Calculated properties

Hf3 O8 Pb1 (Immm), under biaxial strain of -1% in the (001) plane by DFT (PBEsol) (remark: without LO-TO splitting) → highest-frequency Γ mode without LO–TO splitting 774 cm⁻¹
B1 lead selenide, under biaxial strain of -2.4% in the (110) plane by DFT-LDA (remark: without LO-TO splitting) → highest-frequency Γ mode without LO–TO splitting 86 cm⁻¹; vs observed: unstrained PbSe (Fm-3m): zone-centre TO phonon = 5.4 meV (far-infrared reflection)
1T-palladium diselenide, ε_[0001] = -1%, uniaxial by rev-vdW-DF2 (remark: without LO-TO splitting) → highest-frequency Γ mode without LO–TO splitting 220 cm⁻¹; vs observed: unstrained PdSe2 (orthorhombic puckered pentagonal layered, Pbca): highest zone-centre phonon = 271.5 cm⁻¹ (300 K, Raman)
Ba1 K1 Sb1 (F4̄3m) by WC (remark: without LO-TO splitting) → highest-frequency Γ mode without LO–TO splitting 117 cm⁻¹
Rb2NaAgTiS4 (C222) by MACE-MPA-0+D3(BJ) (machine-learned potential) (remark: without LO-TO splitting) → highest-frequency Γ mode without LO–TO splitting 395 cm⁻¹
Hg1 Mg1 S3 Zn1 (P3m1) by DFT (PBEsol) (remark: without LO-TO splitting) → highest-frequency Γ mode without LO–TO splitting 361 cm⁻¹
BaMgB2O5 (C2), -1% biaxial strain in the (100) plane by SevenNet-0+D3(BJ) (machine-learned potential) (remark: without LO-TO splitting) → highest-frequency Γ mode without LO–TO splitting 1326 cm⁻¹
SrIrNiZn (R3m) by MACE-MPA-0 (machine-learned potential) (remark: without LO-TO splitting) → highest-frequency Γ mode without LO–TO splitting 209 cm⁻¹
Al3 As3 Ga4 Sb4 (R3m) by SOGGA11 (remark: without LO-TO splitting) → highest-frequency Γ mode without LO–TO splitting 373 cm⁻¹
S8 Ti3 Zr1 (R3̄m), 1.5 GPa by GFN1-xTB (tight binding) (remark: without LO-TO splitting) → highest-frequency Γ mode without LO–TO splitting 355 cm⁻¹
Al5 N2 P3 (R3m) by HSE03 (remark: without LO-TO splitting) → highest-frequency Γ mode without LO–TO splitting 757 cm⁻¹
Au1 Bi1 Pb1 (F4̄3m), keeping the AuSnBi lattice by PBEsol+SOC (remark: without LO-TO splitting) → highest-frequency Γ mode without LO–TO splitting 94 cm⁻¹
Ba2 Br1 C1 I1 N2 (Cm) by DFT (PBEsol) (remark: without LO-TO splitting) → highest-frequency Γ mode without LO–TO splitting 1982 cm⁻¹
B4 magnesium selenide, under biaxial strain of +2.4% in the (112̄0) plane by DFT (PBEsol) (remark: without LO-TO splitting) → highest-frequency Γ mode without LO–TO splitting 284 cm⁻¹
hydrogen (H) (P6₃/mmc), 1 GPa by HSE06+D3 (remark: without LO-TO splitting) → highest-frequency Γ mode without LO–TO splitting 4396 cm⁻¹
Ba2Sr2P2O (I4/mmm), +2% biaxial strain in the (001) plane, other dimensions held by HSE06 hybrid DFT (remark: without LO-TO splitting) → highest-frequency Γ mode without LO–TO splitting 300 cm⁻¹